{"formula": "Ca3Y2SiS4", "sg": "C2/m", "xc": "r2SCAN meta-GGA", "cell volume per atom [Å3/atom]": 23.5}
{"formula": "tetragonal cadmium beryllium telluride Cd₂Be₅Te₇", "sg": "I4̄m2", "xc": "r²SCAN+rVV10", "calculated density [g/cc]": 5.40, "energy above the convex hull of competing phases [meV atom⁻¹]": 46, "cohesive energy E_c [eV/atom]": 3.26}
{"formula": "triclinic calcium chromium nitride Ca₂CrN₃", "sg": "P1̄", "xc": "r2SCAN meta-GGA", "cell volume per atom [Å3/atom]": 13.6, "measured": "volume = 13.78 Å³/atom (173 K, diffraction)"}
{"formula": "trigonal lanthanum aluminum tungsten oxide LaAlWO₆ (101̄1) surface", "sg": "P3̄1c", "xc": "r2SCAN meta-GGA", "specific surface energy [J/m^2]": 1.12}
{"formula": "PdSn2", "sg": "Fm-3m", "xc": "r2SCAN meta-GGA", "modulus of elasticity in shear [GPa]": 24, "Young's modulus [GPa]": 67}
{"formula": "cubic potassium bismuth protactinium oxide K₂BiPaO₆", "sg": "Fm3̄m", "xc": "r2SCAN meta-GGA", "E_form [eV/atom]": -2.36}
{"formula": "orthorhombic radium copper telluride RaCu₂Te₂", "sg": "Pnma", "xc": "r²SCAN+rVV10", "cell volume per atom [Å3/atom]": 26.3}
{"formula": "Y23AgAl8O48", "sg": "P1", "xc": "r2SCAN meta-GGA", "cell volume per atom [Å3/atom]": 13.0}
{"formula": "trigonal cobalt gold nitride Co₁₅Au₅N₄", "sg": "P3̄m1", "xc": "r2SCAN meta-GGA", "maximum on-site magnetic moment [μ_B]": 1.87, "magnetic polarization J [T]": 1.11, "unsigned degree of spin polarisation at E_F [%]": 64, "min(E_non-FM) − E_FM [meV per magnetic atom]": 27}
{"formula": "rhombohedral NTeZr", "sg": "R3̄m", "xc": "r2SCAN meta-GGA", "E_form [eV/atom]": -1.32}
{"formula": "AgAl2PS6", "sg": "Fdd2", "xc": "HSE06 hybrid DFT", "cell volume per atom [Å3/atom]": 22.8}
{"formula": "trigonal Y-Zr-Nb-Sn compound Y₆Zr₃NbSn₆", "sg": "P312", "xc": "r2SCAN meta-GGA", "remark": "the magnetic order is undecided", "net magnetization [μB/atom]": 0.00}
{"formula": "ScNiAl2", "sg": "Cmcm", "case": "(010) surface", "xc": "RPBE", "remark": "on (010), C next to Sc, H to Al and Sc", "final-state energy E_FS for CH₄ dissociation (adjacent fragments, RPBE) [eV]": 0.25}
{"formula": "Sr11Pb4Ti10O35", "sg": "P1", "xc": "r2SCAN meta-GGA", "theoretical band gap [eV]": 2.01}
{"formula": "monoclinic O₄PSb", "sg": "P2₁/m", "xc": "HSE06 hybrid DFT", "theoretical minimum vertical gap between the valence and conduction bands [eV]": 5.82}
{"formula": "tetragonal AsCa₂MoO₁₂PTh", "sg": "I4₁md", "xc": "r2SCAN meta-GGA", "net magnetization [μB/atom]": 0.00}
{"formula": "monoclinic lead gallium fluoride PbGaF₇", "sg": "P2₁", "xc": "r2SCAN meta-GGA", "r2SCAN electronic dielectric constant": 2.84}
{"formula": "MnP-type IrSi", "sg": "Pnma", "xc": "r²SCAN+rVV10", "E_form [eV/atom]": -0.72, "measured": "formation enthalpy = -128.8 kJ/mol (powder, high-temperature direct synthesis calorimetry)"}
{"formula": "tetragonal CsFO₅Ta₂", "sg": "P4₁2₁2", "xc": "r2SCAN meta-GGA", "net magnetization [μB/atom]": 0.00}
{"formula": "PaCo", "sg": "Cmcm", "xc": "r2SCAN meta-GGA", "net magnetization [μB/atom]": 0.00}
{"formula": "orthorhombic Ag₂HgI₂S", "sg": "Cmc2₁", "xc": "HSE06 hybrid DFT", "theoretical minimum vertical gap between the valence and conduction bands [eV]": 2.44}
{"formula": "tetragonal magnesium zinc sulfide MgZnS₂", "sg": "P4̄m2", "xc": "derived from r²SCAN, and from the RPA on the lowest face (on RPBE's orbitals, with r²SCAN's relaxation)", "Griffith fracture toughness (RPA) [MPa √m]": 0.3}
{"formula": "rhombohedral Ba-La-Bi compound Ba₂La₂Bi₃", "sg": "R3̄m", "xc": "r²SCAN+rVV10", "exfoliation energy per unit area [meV/Å²]": 34.1, "exfoliation energy excluding the vdW contribution [meV/Å²]": 27.5}
{"formula": "tetragonal BeGe₃HfSeZr", "sg": "P4/nmm", "xc": "r2SCAN meta-GGA", "calculated density [g/cc]": 8.01, "energy above the convex hull of competing phases [meV atom⁻¹]": 43, "cohesive energy E_c [eV/atom]": 5.00, "total DOS at the Fermi energy [per eV per atom]": 0.12}
{"formula": "PdAuBi", "sg": "P63/mmc", "case": "(21-30) surface", "xc": "r²SCAN+rVV10", "remark": "perhaps lowered by a distortion", "specific surface energy [J/m^2]": 0.78}
{"formula": "monoclinic indium aluminum fluoride InAlF₄", "sg": "Cc", "xc": "DD-r²SCANH with spin-orbit coupling", "difference between the lowest direct and fundamental band gaps (E_dir − E_g) in DD-r2SCANH [eV]": 0.55}
{"formula": "monoclinic potassium indium gallium sulfide K₂InGaS₄", "sg": "C2/c", "xc": "r2SCAN meta-GGA", "cell volume per atom [Å3/atom]": 26.7}
{"formula": "hexagonal Cu-Au-In compound CuAu₆In₂", "sg": "P6̄2m", "xc": "DFT (PBEsol)", "net magnetization [μB/atom]": 0.00}
{"formula": "orthorhombic Cs₃O₄RbSTe", "sg": "Pmc2₁", "xc": "HSE06 hybrid DFT", "cell volume per atom [Å3/atom]": 29.6}
{"formula": "hexagonal magnesium beryllium telluride MgBe₃Te₄", "sg": "P6₃mc", "xc": "r²SCAN+rVV10", "theoretical band gap [eV]": 2.66}
{"formula": "AcAlO3", "sg": "Pm-3m", "xc": "r2SCAN meta-GGA", "cell volume per atom [Å3/atom]": 11.5}
{"formula": "monoclinic BF₅Sn", "sg": "P2₁", "xc": "r²SCAN+rVV10", "hole self-trapping energy [eV]": 1.44, "position of the hole polaron level relative to the valence band edge [eV]": 3.59}